{"compound": "Cs₂GeI₂Cl₂", "space_group": "Fmm2", "method": "DD-r2SCANH with spin-orbit coupling", "calculated bandgap energy [eV]": 3.92}
{"compound": "β-Zn2P2O7", "space_group": "C2/m", "method": "HSE06 hybrid DFT", "calculated bandgap energy [eV]": 5.94}
{"compound": "cesium auride (CsAu)", "space_group": "Pm3̄m", "method": "HSE06 hybrid DFT", "calculated bandgap energy [eV]": 1.07, "experiment": "optical gap = 2.6 eV (CsCl type, 298 K)"}
{"compound": "NaLiZnBr4", "space_group": "I-4", "method": "G0W0 with spin-orbit coupling", "calculated bandgap energy [eV]": 6.29}
{"compound": "Na₂HgI₄", "space_group": "P4̄m2", "method": "HSE06 hybrid DFT", "calculated bandgap energy [eV]": 2.46}
{"compound": "LiInS2", "space_group": "Pna21", "method": "DD-RSH-CAM with spin-orbit coupling", "calculated bandgap energy [eV]": 4.09, "experiment": "band gap = 3.72 eV (orthorhombic wurtzite-type (beta-NaFeO2 type), single crystal, 80 K, optical absorption edge)"}
{"compound": "zirconium monochloride (ZrCl)", "space_group": "P4/nmm", "method": "r2SCAN+rVV10", "calculated bandgap energy [eV]": 0.00}
{"compound": "half-Heusler TaIrGe", "method": "HSE06 hybrid DFT", "calculated bandgap energy [eV]": 1.62, "experiment": "band gap = 1.64 eV (cubic half-Heusler (LiAlSi-type), ceramic, 300 K, UV-vis diffuse reflectance)"}
{"compound": "Ga₃Si₅P₂", "space_group": "Pmm2", "method": "r2SCAN meta-GGA", "calculated bandgap energy [eV]": 0.00}
{"compound": "KLuCdPo3", "space_group": "Cmcm", "method": "HSE06 hybrid DFT", "calculated bandgap energy [eV]": 1.52}
{"compound": "PbBi₂Po₄", "space_group": "R3̄m", "method": "HSE06 hybrid DFT", "calculated bandgap energy [eV]": 0.25}
{"compound": "Na₆MgCH₄I₈", "space_group": "Imm2", "method": "r2SCAN meta-GGA", "calculated bandgap energy [eV]": 3.06}
{"compound": "Sc2HfSe4", "space_group": "C2/m", "method": "DFT (PBEsol)", "calculated bandgap energy [eV]": 0.00}
{"compound": "Tl₃Ag₂Te₆", "space_group": "I4/mmm", "method": "r2SCAN+rVV10", "calculated bandgap energy [eV]": 0.00}
{"compound": "KLiCdSe₂", "space_group": "P3m1", "method": "HSE06 hybrid DFT", "calculated bandgap energy [eV]": 2.09}
{"compound": "BaMg₂F₆", "space_group": "P4/mmm", "method": "r2SCAN meta-GGA", "calculated bandgap energy [eV]": 8.07}
{"compound": "CsCd₄P₃", "space_group": "P4/mmm", "method": "HSE06 hybrid DFT", "calculated bandgap energy [eV]": 1.20}
{"compound": "KLi3Br4", "space_group": "I-42m", "method": "r2SCAN meta-GGA", "calculated bandgap energy [eV]": 5.14}
{"compound": "La₂TaON₃", "space_group": "I4mm", "method": "HSE06 hybrid DFT", "calculated bandgap energy [eV]": 1.46}
{"compound": "Cs₃NaO", "space_group": "P6₃/mmc", "method": "DD-r2SCANH with spin-orbit coupling", "calculated bandgap energy [eV]": 0.84}
{"compound": "LaGeSbO₆", "space_group": "P312", "method": "HSE06 hybrid DFT", "calculated bandgap energy [eV]": 5.61}
{"compound": "LiCuSn₄Te₅", "space_group": "I4̄", "method": "HSE06 hybrid DFT", "calculated bandgap energy [eV]": 0.64}
{"compound": "HgAl2Te4", "space_group": "I-4", "method": "DD-r2SCANH with spin-orbit coupling", "calculated bandgap energy [eV]": 1.84}
{"compound": "Cu2WS4", "space_group": "P-42m", "method": "HSE06 hybrid DFT", "calculated bandgap energy [eV]": 2.17, "experiment": "Cu2WS4 (I-42m): band gap = 2.1 eV (powder, diffuse reflectance)"}
{"compound": "calcium gallate (CaGa₂O₄)", "space_group": "Fd3̄m", "method": "HSE06 hybrid DFT", "calculated bandgap energy [eV]": 4.56}
{"compound": "V2Mn3Si2", "space_group": "Immm", "method": "r2SCAN meta-GGA", "calculated bandgap energy [eV]": 0.00}
{"compound": "SrLuOsH7", "space_group": "P3m1", "method": "HSE06 hybrid DFT", "calculated bandgap energy [eV]": 3.90}
{"compound": "LiYC", "space_group": "P-6m2", "method": "HSE06 hybrid DFT", "calculated bandgap energy [eV]": 0.00}
{"compound": "KAgO₂", "space_group": "Cmcm", "method": "r2SCAN meta-GGA", "calculated bandgap energy [eV]": 1.36}
{"compound": "K₂S₂O₃", "space_group": "Pnma", "method": "HSE06 hybrid DFT", "calculated bandgap energy [eV]": 5.44}
{"compound": "CuInGe₂P₄", "space_group": "I4̄", "method": "HSE06 hybrid DFT", "calculated bandgap energy [eV]": 1.48}
{"compound": "Li2ZnTeSe", "space_group": "R3m", "method": "DD-r2SCANH with spin-orbit coupling", "calculated bandgap energy [eV]": 3.11}